Simulation summary

According to MACE-MPA-0 (machine-learned potential), CaPbHf2O6 (Pmm2, No. 25) has a volume per atom of 14.3 Å^3/atom.

At the PET-OMat-S (machine-learned potential) level, purple plague (AuAl2) (ε_[001] = -0.8%, uniaxial) shows a volume per atom of 18.5 Å^3/atom. In the lab, unstrained AuAl2 (Fm-3m) shows a volume of 18.00 Å³/atom (diffraction).